DFT results

monoclinic ordered Ga$_{0.5}$Al$_{0.5}$P [C2/m]
functional: SG4
Voigt–Reuss–Hill shear modulus: 45.70 GPa
VRH Young's modulus: 115.1 GPa
isotropic Poisson ratio (VRH): 0.259
hardness (Vickers, empirical estimate): 6.901 GPa
longitudinal wave velocity of the polycrystalline aggregate: 6.595 km/s

ullmannite-type BiIrSe, ε_[111] = +1.6%, uniaxial
functional: GLLB-SC
directionally averaged hole effective mass (harmonic mean): 0.302 mₑ

L21 SnCuNi$_2$
functional: PBEsol
formation energy from the elements: -0.2 eV/atom

monoclinic C$_{10}$H$_4$N$_2$S$_2$ [P2$_1$/c], biaxial ε$_∥$ = +3%, (010) plane
functional: HSE06+D3(BJ)
mean atomic volume: 13 Å³/atom
measured: unstrained C10H4N2S2 (P21/c): volume 12.86 Å³/atom (293 K, diffraction)

tetragonal ordered Tl$_2$Cd$_{0.5}$Hg$_{0.5}$SiSe$_4$ [P$\bar{4}$2m]
functional: evGW0@r2SCAN
computed band-gap energy: 1.7 eV

monoclinic VGaO$_4$ [C2/m]
functional: PBEsol
mean atomic volume: 11 Å³/atom

NiAs-type AlAs [P63/mmc], +1% uniaxial strain along [0001]
functional: MACE-MPA-0 (machine-learned potential)
elastic strain energy: 0.637 meV atom⁻¹
applied uniaxial stress (σ > 0 for tension): 1.111 GPa

tetragonal AuOs$_2$Y$_3$ [P4/mmm]
functional: HSE06
computed band-gap energy: 0.0 eV

rhombohedral Al$_2$CaAs$_2$ [R$\bar{3}$m]
functional: HSE06
computed band-gap energy: 0.8 eV

rhombohedral Pd$_3$Co$_2$Fe$_2$ [R3m]
functional: HSEsol
computed band-gap energy: 0.0 eV

rhombohedral LaFCl$_2$ [R3m], at 2 GPa
functional: HSE06+BSE
remark: doubtful
binding energy of the first direct exciton: 1.168 eV
lowest optically allowed excitonic transition energy: 4.727 eV
index of refraction at 589 nm (excitons included): 1.913

triclinic C$_8$H$_9$ClN$_2$O$_3$ [P$\bar{1}$]
functional: LDA
remark: doubtful
m$_e$*: 5.07 mₑ

Ti10ON [P-1], -1% uniaxial strain along [001]
functional: PET-OMat-S (machine-learned potential)
elastic strain energy: 0.888 meV atom⁻¹
applied uniaxial stress (σ > 0 for tension): -1.877 GPa

tetragonal NiPd$_4$Fe$_4$ [I4/mmm]
functional: PBEsol+DMFT
largest persistent d-electron local moment in the paramagnet: 2.586 Bohr magnetons
largest instantaneous d-electron local moment: 2.804 Bohr magnetons

orthorhombic AlZn$_2$NO$_2$ [Cmc2$_1$]
functional: SevenNet-0+D3(BJ) (machine-learned potential)
formation energy from the elements: -1.6 eV/atom

orthorhombic ZnCu$_2$SiSe$_4$ [Pmn2$_1$]
functional: mBJ
strong optical absorption onset E$_{onset}$ at 10 μm⁻¹: 2.657 eV
reflectance R at λ = 589 nm: 25.17 %
589 nm refractive index: 3.001
extinction coefficient at 589 nm: 0.182
193 nm refractive index: 2.397
extinction coefficient at 193 nm: 1.833

trigonal NiPd$_2$ [P$\bar{3}$m1]
functional: r2SCAN
density ρ: 10.84 g cm⁻³
⟨d$_{NN}$⟩: 2.582 Å
lattice constant a: 2.732 Å
unit cell dimension c: 6.435 Å
mean distance between the palladium site and the 12 closest atoms: 2.718 Å

hexagonal TlBa$_2$PCl$_2$ [P$\bar{6}$m2], biaxially strained by +4.5% in the (0001) plane, cell otherwise fixed
functional: MS2
elastic strain energy: 26.19 meV atom⁻¹
half-trace of the in-plane stress tensor (compression negative): 2.607 GPa

Bi₂AlS₄I [C2/m], -2% biaxial strain in the (001) plane
functional: r2SCAN
strong optical absorption onset E$_{onset}$ at 10 μm⁻¹: 2.676 eV
reflectance R at λ = 589 nm: 30.93 %
589 nm refractive index: 3.504
extinction coefficient at 589 nm: 0.074
193 nm refractive index: 1.355
extinction coefficient at 193 nm: 1.442

monoclinic CuAgAl₂Te₄ [C2, monoclinic]
functional: r2SCAN
mean atomic volume: 29 Å³/atom

W2Ru5Co [Amm2]
functional: LDA
remark: doubtful: the average over energy may be far from the value at the Fermi level itself, and can even change the other way
DOS within ~0.2 eV of E$_F$: 0.873 states/eV per atom

orthorhombic Al$_2$In$_2$NAs$_3$ [Pmm2], ε_[001] = +1%, uniaxial
functional: PBEsol
mean atomic volume: 22 Å³/atom

In4NPAs2 [P3m1], at 1 GPa
functional: MVS
DOS within ~0.2 eV of E$_F$: 0.042 states/eV per atom

cubic AmO$_2$ [Fm$\bar{3}$m]
functional: r2SCAN-L
max. atomic spin moment m$_s$: 5.251 Bohr magnetons

rhombohedral In$_4$B$_3$N$_2$As$_5$ [R3m]
functional: PBEsol
computed band-gap energy: 0.0 eV

cubic Ni [Fm$\bar{3}$m]
functional: ADP (force field)
mean atomic volume: 11 Å³/atom
measured: volume 10.94 Å³/atom (293 K, diffraction)

rhombohedral WNb$_2$Hf$_2$C$_5$ [R3m]
functional: r2SCAN+SOC
remark: doubtful: it includes the strain energy of another functional's geometry
formation energy from the elements: -0.7 eV/atom

Ti4MoCu3 [P4/mmm]
functional: MACE-MPA-0 (machine-learned potential)
mean atomic volume: 15 Å³/atom

trigonal Nb$_2$Hf$_3$Se$_9$Te [P3m1], keeping the Hf$_3$V$_2$Se$_9$Te lattice
functional: HSE06
DOS within ~0.4 eV of E$_F$: 0.276 states/eV per atom

rhombohedral SnS$_2$ [R$\bar{3}$m]
functional: SevenNet-0+D3(BJ) (machine-learned potential)
mean atomic volume: 23 Å³/atom

monoclinic Zn$_2$Pb$_3$S$_2$Te$_3$ [Cm]
functional: PBEsol
remark: doubtful
m$_e$*: 0.24 mₑ

monoclinic In$_6$Au$_2$Pd [C2/c]
functional: r2SCAN
mean atomic volume: 23 Å³/atom